We ran PBEsol on full-Heusler SnCo2Mn (ε_[110] = +3%, uniaxial) and found that its magnetization M is 1.26 μB/atom. When unstrained SnCo2Mn (Fm-3m) is measured, the saturation moment per atom is 1.27 μB.
When Au5Co [P4/mmm, no. 123] ((001) biaxial strain, ε = +1.5%) is calculated with OFR2, the magnetization M is 0.31 μB/atom.
When UAsTe [P4/nmm, no. 129] ((001) biaxial strain, ε = +3%) is calculated with AM05, the magnetization M is 0.70 μB/atom. Experiment gives unstrained UAsTe (I4/mmm) a saturation moment per atom of 0.43 μB (magnetization).
We ran PBEsol on Ni6MnFe5 [Immm, no. 71] and found that its magnetization M is 1.55 μB/atom.
When Ni8Fe8Cr6As7 [I-42m, no. 121] is calculated with PBE, the magnetization M is 0.00 μB/atom.
When post-perovskite Mn2O3 [Cmcm, no. 63] is calculated with LDA, the magnetization M is 1.52 μB/atom.
When Cr4TlGa [P4/nmm] is calculated with PBEsol (remark: doubtful), the magnetization M is 0.05 μB/atom.
We ran rMS-RPBEl on NiCo2Rh [Pmm2, no. 25] ((001) biaxial strain, ε = +1.5%) and found that its magnetization M is 1.29 μB/atom.
When α-O ((100) biaxial strain, ε = -3%) is calculated with HSE06+D3(BJ), the magnetization M is 1.00 μB/atom.
We ran HSE06 on VTiO3 [Pm-3m, no. 221] (remark: not the ground state) and found that its magnetization M is 0.60 μB/atom.
We ran PBEsol on CoMo2Ge [F-43m, no. 216] (using the Fe2CoGe cell parameters) and found that its magnetization M is 0.09 μB/atom.
We ran LDA on In3AuCo2Ni4 [Pm, no. 6] ((001) biaxial strain, ε = +1.5%) and found that its magnetization M is 0.35 μB/atom.
When Cu7Nb [Fm-3m, no. 225] is calculated with r2SCAN-L, the magnetization M is 0.00 μB/atom.
We ran BEEF-vdW on Ni2PdPt2Fe2 [C2/m, no. 12] (uniaxial strain ∥ [001]: +1%, transverse dimensions constant) and found that its magnetization M is 1.16 μB/atom.
When Mn2IrIn [F-43m] (on the lattice of Mn2CoIn) is calculated with LDA (VWN), the magnetization M is 0.50 μB/atom.
We ran LDA on GaAlMn2N [P4/mmm, no. 123] (using the Mn2RuGaN cell parameters) and found that its magnetization M is 0.44 μB/atom.
When Ni5Pt2Fe2Mn [P4mm, no. 99] is calculated with AM05, the magnetization M is 1.18 μB/atom.
When Co2PtSiO4 [Fmm2] is calculated with optB88-vdW, the magnetization M is 0.75 μB/atom.
We ran WC on Co3Si [Cmcm, no. 63] and found that its magnetization M is 0.70 μB/atom.
When Rh3Mn2Ge [P-3m1, no. 164] (external pressure of 6 GPa) is calculated with r²SCAN, the magnetization M is 1.51 μB/atom.
When RuFeSrO6 [P312, no. 149] is calculated with HSE06 (remark: doubtful), the magnetization M is 0.00 μB/atom.
When Ta2VScO8 [P2, no. 3] is calculated with LDA, the magnetization M is 0.17 μB/atom.
When D022 Pt3V [I4/mmm, no. 139] is calculated with AM05+SOC, the magnetization M is 0.11 μB/atom. Measurements on it find a saturation moment per atom of 0.025 μB (4.2 K, high-field magnetization to 150 kOe).
We ran WC on Al4NiCr3 [P4/mmm, no. 123] and found that its magnetization M is 0.95 μB/atom.
We ran PBEsol on In3Fe2Mn [P4/mmm, no. 123] (remark: not the ground state) and found that its magnetization M is 1.27 μB/atom.
We ran LDA on FeSr2AsO6 [I4/m, no. 87] (FM ordering) and found that its magnetization M is 0.50 μB/atom.
We ran OFR2 on U3O8 [Cmmm, no. 65] (Cmmm starting structure) and found that its magnetization M is 0.18 μB/atom.
When CrCoF6 [R-3] is calculated with WC, the magnetization M is 0.12 μB/atom.
We ran TASK on MnSe [P-3m1, no. 164] (remark: not the ground state) and found that its magnetization M is 2.31 μB/atom.
When Fe2S3 [P-31c] is calculated with PBEsol, the magnetization M is 0.33 μB/atom.
When FeNa2GeS4 [C2, no. 5] (UUD spin structure) is calculated with r²SCAN, the magnetization M is 0.17 μB/atom.
We ran TM on Ga2Al2Co3Mn [P4/mmm, no. 123] (P4/mmm ordering, 17% unlike pairs) and found that its magnetization M is 0.29 μB/atom.